Within PBEsol, tetragonal VHfLi2O4 (P4/mmm, no. 123) is found to have a volume of 9.1 Å³ per atom.
Within PBEsol, hexagonal CoIrGe (P6_3/mmc, no. 194) is found to have a volume of 12.6 Å³ per atom.
tetragonal InS (I4/mcm, no. 140) (at 2 GPa) was studied in MACE-MPA-0 (machine-learned potential), where its volume equals 25.2 Å³ per atom. In experiments on InS (Pnnm) at ambient pressure, the volume is 23.29 Å³/atom (diffraction).
trigonal ordered Cd2MnS1.5Se1.5 (P3m1, no. 156) was studied in r2SCAN, where its volume equals 26.1 Å³ per atom.
hexagonal NiIr11 (P-6m2, no. 187) was studied in GFN1-xTB (tight binding), where its volume equals 15.2 Å³ per atom.
trigonal ZrHf2SSe5 (P3m1, no. 156) was studied in PBE+D3(BJ), where its volume equals 23.9 Å³ per atom.
Within PET-OMAD-S+D3(BJ) (machine-learned potential), trigonal ordered Ga0.75Al0.25P0.75Sb0.25 (P3m1, no. 156) is found to have a volume of 21.4 Å³ per atom.
Within PBEsol, rhombohedral ordered In0.8Ga0.2P0.6As0.4 (R3m, no. 160) (+1.2% biaxial strain in the (0001) plane) is found to have a volume of 25.9 Å³ per atom.
Nb3VC2N2 (Cm) (+1% uniaxial strain along [001]) was studied in PBEsol, where its volume equals 10.5 Å³ per atom.
Within PBE, wurtzite GaAs is found to have a volume of 23.7 Å³ per atom. In the lab, GaAs (F-43m) shows a volume of 22.59 Å³/atom (diffraction).
Within PBEsol, rock-salt ZrS (Fm-3m) is found to have a volume of 17.3 Å³ per atom. Experimentally, ZrS (P4/nmm) has a volume of 19.88 Å³/atom (diffraction).
InGaAsSb (Pmm2) was studied in PET-OMat-S (machine-learned potential), where its volume equals 29.9 Å³ per atom.
Within LDA, rock-salt HfC (Fm-3m) is found to have a volume of 12.0 Å³ per atom.
Within PBE, tetragonal Pd2EuGe2 (P4/nmm, no. 129) is found to have a volume of 19.6 Å³ per atom.
Within AM05, hcp Co is found to have a volume of 10.3 Å³ per atom. In experiments on it, the volume is 11.07 Å³/atom (diffraction).
Within LDA, CuO (P42/mmc) is found to have a volume of 10.5 Å³ per atom. Measurements on CuO (C2/c) find a volume of 10.13 Å³/atom (diffraction).
orthorhombic CoB (Pnma, no. 62) (-2.25% biaxial strain in the (001) plane) was studied in CHGNet 0.3.0 (machine-learned potential), where its volume equals 7.6 Å³ per atom. Experiment gives unstrained CoB (Pnma) a volume of 7.86 Å³/atom (diffraction).
Ag2Li4BiSb (P4/nmm) (-1% uniaxial strain along [100]) was studied in PBEsol, where its volume equals 17.7 Å³ per atom.
hawleyite (CdS) was studied in PBE+D3(BJ), where its volume equals 25.1 Å³ per atom. As measured, it has a volume of 24.81 Å³/atom (diffraction).
Within PET-OMat-S (machine-learned potential), orthorhombic NbHf4N5 (Immm, no. 71) is found to have a volume of 11.5 Å³ per atom.
Within PBE, Ta2Mo2CN3 (P4/mmm) (at 8 GPa) is found to have a volume of 10.4 Å³ per atom.
Heusler LuCu2In (Fm-3m) was studied in PBE, where its volume equals 17.8 Å³ per atom. When it is measured, the volume is 17.24 Å³/atom (diffraction).
Within r2SCAN+rVV10, BiScAl2O6 (I-42m) is found to have a volume of 10.0 Å³ per atom.
orthorhombic CdZn2S3 (Cmc2_1, no. 36) was studied in PBE, where its volume equals 22.0 Å³ per atom.
Within PBE, monoclinic Ta2LuYO8 (C2, no. 5) (-2.4% biaxial strain in the (001) plane) is found to have a volume of 12.1 Å³ per atom.
CuAu-ordered InGaP2 (P-4m2) was studied in TPSS, where its volume equals 23.3 Å³ per atom.
β-Li3Sb was studied in SCAN, where its volume equals 17.5 Å³ per atom. Experiment gives it a volume of 17.64 Å³/atom (diffraction).
orthorhombic ordered Ge0.4Si0.6 (Imm2, no. 44) was studied in PBE, where its volume equals 21.6 Å³ per atom.
Ti4Ru5Ni (P4/mmm) (-1% biaxial strain in the (110) plane) was studied in PET-OMat-S (machine-learned potential), where its volume equals 14.0 Å³ per atom.
Within PBEsol, Mg2ZnO3 (C2/m) (-3% biaxial strain in the (001) plane) is found to have a volume of 9.1 Å³ per atom.
Within GFN1-xTB (tight binding), trigonal ordered In0.5Ga0.5N (P3m1, no. 156) (+2.4% uniaxial strain along [1-100]) is found to have a volume of 15.1 Å³ per atom.
tetragonal ordered ZnGe0.25Si0.75N2 (P-4, no. 81) (-0.8% biaxial strain in the (110) plane) was studied in LDA, where its volume equals 10.1 Å³ per atom.